1. orthorhombic Ta5Nb4 (Fmmm), -2.25% axial strain in the [010] direction: r²SCAN a 4.708 angstrom, lattice parameter b 9.693 angstrom, c 14.14 angstrom, ρ_calc 13.13 g cm⁻³, ⟨dNN⟩ 2.840 angstrom, d_min(Ta–first shell) 2.840 angstrom
2. monoclinic C5H4N2Se2 (P21/m): r2SCAN+D3(BJ) a 6.803 angstrom, lattice parameter b 5.626 angstrom, c 8.200 angstrom, ρ_calc 2.711 g cm⁻³, ⟨dNN⟩ 1.259 angstrom, lattice parameter β (conventional cell) 102.6 °
3. tetragonal TiCoNi2 (P4/mmm), biaxial ε∥ = +1%, (001) plane: PBEsol a 3.537 angstrom, c 3.599 angstrom, ρ_calc 8.265 g cm⁻³, ⟨dNN⟩ 2.501 angstrom, d_min(Ti–first shell) 2.501 angstrom, distance from titanium to the furthest atom in its first coordination sphere 2.523 angstrom
4. tetragonal ordered Ta0.5Nb0.5CoSi2 (P-4m2): r²SCAN a 3.585 angstrom, c 8.213 angstrom, ρ_calc 7.931 g cm⁻³, ⟨dNN⟩ 2.537 angstrom
5. orthorhombic Pb2SnS3 (Pmmn): HSE06 a 4.182 angstrom, lattice parameter b 12.53 angstrom, c 6.123 angstrom, ρ_calc 6.511 g cm⁻³, ⟨dNN⟩ 2.716 angstrom, d_min(Pb–first shell) 2.782 angstrom
6. cubic krypton (Fm-3m): HSE06+D3 a 6.020 angstrom, ρ_calc 2.551 g cm⁻³, ⟨dNN⟩ 4.257 angstrom, smallest separation between any krypton atom and another atom 4.257 angstrom [expt.: a = 5.68 Å (fcc, 82 K); Kr (fcc, Fm-3m): density 3.093 g/cm³ (0 K)]
7. orthorhombic HfCr2N (Cmmm): r²SCAN a 4.359 angstrom, lattice parameter b 7.533 angstrom, c 2.981 angstrom, ρ_calc 10.06 g cm⁻³, ⟨dNN⟩ 2.027 angstrom
8. V3FeCo4 (I4/mmm), at 2.5 GPa: PBEsol a 3.522 angstrom, c 13.91 angstrom, ρ_calc 8.554 g cm⁻³, ⟨dNN⟩ 2.450 angstrom, d_min(Co–first shell) 2.441 angstrom, distance from cobalt to the furthest atom in its first coordination sphere 2.541 angstrom
9. rhombohedral In2Al5P6As (R3m), biaxial ε∥ = -0.75%, (11-20) plane: HSE06 a 3.956 angstrom, c 67.69 angstrom, ρ_calc 3.374 g cm⁻³, ⟨dNN⟩ 2.379 angstrom, d_min(As–first shell) 2.429 angstrom, distance from arsenic to the furthest atom in its first coordination sphere 2.611 angstrom
10. In2Al4As3P3 (P3m1), -1.5% biaxial strain in the (0001) plane: HSE06 a 3.977 angstrom, c 19.98 angstrom, ρ_calc 3.977 g cm⁻³, ⟨dNN⟩ 2.414 angstrom, d_min(As–first shell) 2.435 angstrom, distance from arsenic to the furthest atom in its first coordination sphere 2.628 angstrom
11. tetragonal NdScSb (I4/mmm): PBEsol a 4.385 angstrom, c 16.65 angstrom, ρ_calc 6.450 g cm⁻³, ⟨dNN⟩ 3.085 angstrom
12. trigonal NaPdAu3C6N6 (P312), pressurized to 16 GPa: r²SCAN a 5.481 angstrom, c 8.300 angstrom, ρ_calc 6.739 g cm⁻³, ⟨dNN⟩ 1.423 angstrom, d_min(Pd–first shell) 2.091 angstrom, distance from palladium to the furthest atom in its first coordination sphere 2.091 angstrom
13. trigonal Ti3TaAl2N2 (P-3m1), -1% axial strain in the [11-20] direction: r²SCAN a 2.969 angstrom, c 27.79 angstrom, ρ_calc 6.405 g cm⁻³, ⟨dNN⟩ 2.282 angstrom, d_min(Al–first shell) 2.814 angstrom, distance from aluminum to the furthest atom in its first coordination sphere 2.969 angstrom
14. tetragonal V7Ru (I4/mmm), -1.5% axial strain in the [001] direction: r²SCAN a 4.228 angstrom, c 11.72 angstrom, ρ_calc 7.255 g cm⁻³, ⟨dNN⟩ 2.547 angstrom, d_min(V–first shell) 2.538 angstrom, distance from vanadium to the furthest atom in its first coordination sphere 2.992 angstrom
15. Pb2CdI6 (P-31m): r2SCAN+rVV10 a 7.764 angstrom, c 7.035 angstrom, ρ_calc 5.825 g cm⁻³, ⟨dNN⟩ 3.074 angstrom
16. tetragonal Sr2CoO3Cl (P4/nmm), FM ordering: r²SCAN (remark: doubtful: the run may have ended in a false, metastable or unconverged electronic or spin state) a 3.830 angstrom, c 14.76 angstrom, ρ_calc 4.873 g cm⁻³, ⟨dNN⟩ 2.247 angstrom [expt.: Sr2CoO3Cl (P4/nmm): a = 3.903, c = 14.309 Å (diffraction)]